DFT results

Q: What does PBEsol give for Zr4PdLi (space group P4/mmm) (remark: without LO-TO splitting)?
A: The top zone-centre optical mode is 370 cm^-1.

Task: estimate the SevenNet-l3i5 (machine-learned potential) result for FeRh3Al2 (space group P4/mmm) (-1.5% [100] uniaxial strain) (remark: without LO-TO splitting).
Answer: top zone-centre optical mode 378 cm^-1

Task: estimate the MACE-MPA-0+D3(BJ) (machine-learned potential) result for ordered ZnS0.8Te0.2 (space group R3m) (remark: without LO-TO splitting).
Answer: top zone-centre optical mode 341 cm^-1

Q: What does r2SCAN give for LaCo3Pd2 (space group Cmmm) (-1% [010] uniaxial strain) (remark: without LO-TO splitting)?
A: The top zone-centre optical mode is 286 cm^-1.

Task: estimate the PET-MAD-S 1.6 (machine-learned potential) result for Zr2PdN (space group P63/mmc) (remark: without LO-TO splitting).
Answer: top zone-centre optical mode 487 cm^-1

Q: What does PBEsol give for Hf2ZrCN2 (space group I4/mmm) (remark: without LO-TO splitting)?
A: The top zone-centre optical mode is 588 cm^-1.

Q: What does r2SCAN give for Ga5PAsSb3 (space group R3m) (remark: without LO-TO splitting)?
A: The top zone-centre optical mode is 349 cm^-1.

Q: What does r2SCAN give for Fr2ZnF5 (space group P4/mmm) (-2% uniaxial strain along [110]) (remark: without LO-TO splitting)?
A: The top zone-centre optical mode is 479 cm^-1.

Q: What does r2SCAN give for Mg2SeTe (space group P3m1) (at 6 GPa) (remark: without LO-TO splitting)?
A: The top zone-centre optical mode is 344 cm^-1.

As measured, unstrained Mg2Si (Fm-3m) has a highest zone-centre phonon of 266.9 cm⁻¹ (300 K, infrared-active TO mode).
Q: What does N12 give for antifluorite Mg2Si (biaxially strained by -2% in the (111) plane) (remark: without LO-TO splitting)?
A: The top zone-centre optical mode is 335 cm^-1.

As measured, unstrained InSe (P-6m2) has a highest zone-centre phonon of 226 cm⁻¹ (Raman scattering).
Task: estimate the PET-OMAD-S+D3(BJ) (machine-learned potential) result for epsilon-InSe (shear strain of +3.38% between the [1-100] and [0001] directions) (remark: without LO-TO splitting).
Answer: top zone-centre optical mode 229 cm^-1

Task: estimate the r2SCAN result for PdTe (space group R3m) (remark: without LO-TO splitting).
Answer: top zone-centre optical mode 190 cm^-1